Computed values

CdOI2 [Pc], treated as non-magnetic / r2SCAN+rVV10 / crystal density 5.56 g/cm^3 / energy of cohesion 2.43 eV/atom
GaInMn3As4 [R3m] / r2SCAN+rVV10 / crystal density 6.02 g/cm^3 / energy above the convex hull of competing phases 120 meV per atom / energy of cohesion 3.44 eV/atom / electronic DOS g(EF) 0.29 per eV per atom
W2V2O9 [R-3c] / r²SCAN / shear modulus G 104 GPa / Young's modulus (Y) 267 GPa
ScCrCAs [P63mc] / r²SCAN / shear modulus G 76.5 GPa / Young's modulus (Y) 192 GPa
Ti2HfO [Cmmm] / r²SCAN / enthalpy of formation -1.55 eV/atom
SnZn3Ti2 [Amm2] / r²SCAN / magnetic moment 0.00 μB/atom
Re2Si [Pnma] / r²SCAN / enthalpy of formation -0.23 eV/atom
In2W3Ti5 [Cmmm] / r²SCAN / volume per atom 17.1 Å³/atom
IrPdZn2S5 [P1] / r2SCAN+rVV10 / enthalpy of formation -0.59 eV/atom
Mg2BPN4 [I-4] / r²SCAN / enthalpy of formation -1.04 eV/atom
FeF3 [C2] / r2SCAN+U / volume per atom 13.3 Å³/atom; vs measured: FeF3 (R-3c): volume = 12.98 Å³/atom (diffraction)
Mn3Ni24Ge4Sb [Pm-3m] / r²SCAN / maximum local magnetic moment 3.56 μB / spontaneous magnetization 0.65 T / spin polarization ratio at the Fermi energy (absolute value) 29 % / energy of the lowest non-ferromagnetic order relative to the ferromagnetic state 37 meV per magnetic atom
In2CoTe4 [Cm] / r²SCAN / crystal density 5.63 g/cm^3 / energy above the convex hull of competing phases 56 meV per atom / energy of cohesion 2.96 eV/atom
ClF5 [I4] / diffusion Monte Carlo on cohesion (with LDA's fixed nodes, against r2SCAN) / cohesive energy correction ΔE_coh from diffusion quantum Monte Carlo -0.31 eV/atom
Co2Cu3Sr2N3 [P4mm] / r²SCAN / crystal density 5.50 g/cm^3 / energy above the convex hull of competing phases 89 meV per atom / energy of cohesion 4.19 eV/atom
V3LiO8 [P2_1/m] / r2SCAN+rVV10 / volume per atom 11.0 Å³/atom; vs measured: volume = 11.48 Å³/atom (diffraction)